Calculated properties

When In3GaTa4O16 (C2) is calculated with LDA+U, the electron band mass is 0.99 m₀. When BaPbHf2O6 (Pmm2) is calculated with PBEsol, the Debye temperature from elastic constants is 413.3 K. We ran LDA on TlRhSe2 (R-3m, rhombohedral) and found that its cell volume per atom is 21.8 Å^3/atom. We ran HSE06 on RhPdIn2 (P4/mmm, tetragonal) (started as P4/mmm (form 2)) and found that its DOS near EF (about ±0.2 eV) is 0.346 states/eV per atom, its mean Fermi velocity ⟨vF⟩ is 6.928 10⁵ m/s, its Voigt–Reuss–Hill shear modulus is 42.67 GPa, its Hill Young's modulus EH is 116.8 GPa, its elastic tensor component C11 is 188.8 GPa and its elastic tensor component C12 is 122.0 GPa. When Hf4V2Ge5 (Ibam, orthorhombic) is calculated with PET-OMat-S (machine-learned potential) (remark: without LO-TO splitting), the maximum zone-center phonon frequency (no LO-TO splitting) is 293 cm⁻¹. We ran MACE-MPA-0 (machine-learned potential) on FeGaSn (Pmmm) (remark: not the ground state) and found that its bulk modulus B0 is 78 GPa. We ran HSE12s on chalcopyrite CuAlTe2 (+0.8% uniaxial strain along [100]) and found that its theoretical lowest direct bandgap is 2.327 eV. As measured, unstrained CuAlTe2 (chalcopyrite, I-42d) has a band gap of 2.06 eV (300 K). When C4H5NO4S (P-1, triclinic) is calculated with HSE06+D3, the unit-cell edge length a is 6.394 Å, the lattice parameter b is 7.336 Å, the lattice parameter c is 7.552 Å, the mass per unit volume is 1.796 g/cm3, the mean NN distance is 1.201 Å and the shortest bond length from N to its first coordination sphere is 1.047 Å. Experimentally, it has a = 6.331, b = 7.472, c = 7.715 Å (150 K, X-ray diffraction, on the paper's own axes). We ran r2SCAN on Sc3S4 (C2/m, monoclinic) and found that its ΔHf is -2.23 eV/atom. We ran HSE06 on Sc4Pt3In (R-3m, rhombohedral) and found that its lowest zone-center optical phonon frequency (negative if imaginary) is -35.64 cm⁻¹. We ran MACE-MPA-0 (machine-learned potential) on Mg4Pt2GaSn (P-6m2, hexagonal) and found that its ΔHf is -0.60 eV/atom. We ran revTPSS on Cu2CdSnSe4 (Pmm2, orthorhombic) (+4.5% shear strain between [001] and [010]) and found that its DOS near EF (about ±0.2 eV) is 0.083 states/eV per atom.